Au₅CaGe₂ (Immm, No. 71) by HSE06 -> calculated electronic band gap 0.00 eV
Ga-III(110) surface, 10.0 Å thick by LDA (remark: doubtful) -> N(E) within ~0.2 eV of EF 0.555 states/eV per atom
Mg₅CaAs₄ (P3̄m1, No. 164) by PBEsol -> E_form -0.77 eV per atom
PtY₆Te₃S₂ (C2/m, No. 12), Se_Te (site 1 of 2), substituted fraction x = 1/12 by r²SCAN -> lattice parameter a 7.188 Å, b 12.47 Å, lattice parameter c 7.368 Å, mean dopant–neighbour distance over the 6 closest atoms 3.019 Å, ΔV_atom/V_atom -0.862 %
AgPd₂Sb(110) surface (Fm3̄m, No. 225), 4.6 Å thick by HSE06 -> N(E) within ~0.2 eV of EF 0.372 states/eV per atom
Mg7In (Fm-3m), Sn substituting for In, 1 in 8 by r²SCAN+SOC -> N(E) within ~0.4 eV of EF 0.379 states/eV per atom
Cu3AsS4 (P-43m), Pb substituting for Cu, 1 in 12 by BEEF-vdW -> N(E) within ~0.4 eV of EF 0.433 states/eV per atom
beta-cristobalite SiO₂ (I4̄2d, No. 122) by r²SCAN -> calculated maximum bandgap in the neighbourhood of the Fermi energy 6.527 eV, calculated energy gap between occupied and unoccupied states 6.527 eV; vs experiment: SiO2 (phase not stated): band gap = 9.0 eV (300 K)
GeSbTe₃ (R3m, No. 160), atomically thin sheet, 1L nanosheet by LDA -> energy of cleavage 0.34 J m⁻²
Nb₄C₂SiGe (P6̄m2, No. 187) by PET-OMAD-S (machine-learned potential) -> K0 189 GPa
KMnO4 (Pnma), (001) surface, 11.1 Å film by r²SCAN -> valence band maximum below the vacuum level 7.87 eV
YSc3Ge8 (C222) by HISS -> calculated electronic band gap 0.00 eV
Cr₂CuSe₄ (Fd3̄m, No. 227) by HSE06 -> total magnetic moment per atom 0.81 μB/atom; vs experiment: net moment = 0.719 μB/atom (give or take 0.13, at 4.2 K, by magnetisation measurement)
Al₂In₂PSb₃ (Cm, No. 8) by PET-MAD-S 1.6 (machine-learned potential) -> volume 29.7 Å^3/atom
In₂Ag₃Ca₂(001) surface (C2/m, No. 12), 6.5 Å thick by PET-MAD-S 1.6 (machine-learned potential) -> surface energy per unit area 0.87 J m⁻²
Cu₂AgPS₄ (Pmn2₁, No. 31), Mn_Ag, substituted fraction x = 1/4 by r²SCAN -> calculated maximum bandgap in the neighbourhood of the Fermi energy 0.770 eV, calculated energy gap between occupied and unoccupied states 0.356 eV
Y3Zn4Al7 (P-1), neutral Y-on-Al antisite (next to 5 Al, 2 Y and 3 Zn), 28-atom cell by r²SCAN -> N(E) within ~0.4 eV of EF 0.367 states/eV per atom
TiNb₂SiC₄ (P3m1, No. 156), neutral V_C (next to 4 Nb), 32-atom supercell by r²SCAN -> average nearest-neighbor outward relaxation at the defect site -0.186 Å, maximum change in position of a host atom 0.217 Å
HHgOF (P212121), Cd substituting for Hg, 1 in 8 by SCAN+rVV10 (remark: doubtful: it includes the strain energy of another functional's geometry) -> energy of substitution -2.31 eV
PdPtS4 (Fdd2) by PET-OMat-S (machine-learned potential) (remark: doubtful: the cell and its end members may not have kept one structure) -> mixing enthalpy with respect to Pnnm PtS₂ and Pnnm PdS₂ 16.2 meV per atom
Zn₂PtZr (F4̄3m, No. 216) by PBEsol -> E_form -0.61 eV per atom
AlFe (Pm3̄m, No. 221) by PBEsol -> N(E) within ~0.4 eV of EF 1.161 states/eV per atom, spin polarization near EF -57.92 %, max. atomic spin moment ms 0.706 Bohr magnetons; vs experiment: ordered moment = 0 μB (for Fe)
HoOH (F4̄3m, No. 216) by WC -> calculated energy gap between occupied and unoccupied states 0.000 eV
HgCuF₅ (C2/m, No. 12), Ag_Hg, substituted fraction x = 1/4 by vdW-DF2 -> net spin magnetic moment per cell 0.953 Bohr magnetons, max. atomic spin moment ms 0.790 Bohr magnetons
Pt₆FeV₂(101̄0) surface (P6̄2m, No. 189), 19.1 Å thick by r²SCAN+rVV10 (remark: not the ground state) -> total magnetic moment per atom 0.53 μB/atom
NbMo3Se6Te2 (P3m1), neutral Se vacancy (site 3 of 6), 36-atom cell by rVV10 -> N(E) within ~0.4 eV of EF 0.360 states/eV per atom
Cd2SSe (Pmmn), (010) surface, 11.0 Å film by r²SCAN -> surface energy per unit area 0.35 J m⁻²
TiRh2Al (I4/mmm) by HSE12s -> N(E) within ~0.4 eV of EF 0.246 states/eV per atom
GaAlAu₆Sr₄ (Fmm2, No. 42) by PBEsol (remark: doubtful: the cell and its end members may not have kept one structure) -> mixing enthalpy with respect to Pmm2 Sr₂Au₃Ga and Pmm2 Sr₂Au₃Al -0.365 meV per atom
Cs2MnCl4Br2 (I4/mmm) by HSE06 -> calculated electronic band gap 1.52 eV
V2CrGaO6 (R3) by HSE06 -> calculated energy gap between occupied and unoccupied states 2.547 eV, max. atomic spin moment ms 2.544 Bohr magnetons
rock-salt scandium monosulfide (#225), Na atom occupying a Sc lattice site, substitution level 1/16 by SOGGA -> N(E) within ~0.4 eV of EF 0.472 states/eV per atom